CrMgO4 (space group No. 14) by hybrid DFT (HSE06) => calculated smallest direct gap 4.393 eV
Cd2Si2PAs3 (space group C2) by HISS+SOC => volume 22.9 Å³ per atom
Al2AsIn4Sb5 (space group No. 156), (0001) plane strained biaxially by +2%, remaining dimensions unchanged by TM => energy relative to the unstrained cell 9.417 meV/atom, mean in-plane stress, positive in tension 2.256 GPa
Mo2N3Zr (space group No. 123) by DFT (r2SCAN) => density of states within about 0.4 eV of the Fermi level 0.636 states/eV per atom
ScMo5 (space group C2/m), +0.75% biaxial strain in the (001) plane by hybrid DFT (HSE06) => calculated band gap 0.00 eV
Cl6NO2P (space group No. 12) by optB88-vdW (remark: doubtful) => hole mass (harmonic mean over directions) 2.228 m_e
AgInSeTe (space group R3m) by DFT (r2SCAN) => density of states within about 0.2 eV of the Fermi level 0.051 states/eV per atom
CCdN2 (space group No. 166), (11-20) plane strained biaxially by +0.8% by hybrid DFT (HSE06) => lattice constant c 14.64 Å, density 4.682 g/cm³, mean distance to the nearest neighbour 1.517 Å, shortest distance from N to its first shell of neighbours 1.227 Å, longest distance from N to its first shell of neighbours 1.227 Å, strain normal to the (11-20) plane -0.879 %; vs experimental value: unstrained CCdN2 (R-3m): a = 3.532, c = 14.555 Å (diffraction)
CrMn3Ru4 (space group No. 229) by AM05 => magnetic moment 1.29 μB per atom
AgGa2Hf (space group No. 123) by vdW-DF3-opt1 (remark: doubtful) => mean Fermi velocity 6.958 10⁵ m/s
Na6S2Se (space group No. 139) by DFT (PBEsol) => elastic constant C33 52.54 GPa, elastic constant C44 17.16 GPa, Poisson's ratio (Hill average) 0.242, longitudinal speed of sound in a polycrystal 4.868 km/s, transverse speed of sound in a polycrystal 2.839 km/s, elastic Debye temperature 325.3 K
MgPb2SnTe4 (space group No. 10) by DFT (PBEsol) => volume 31.0 Å³ per atom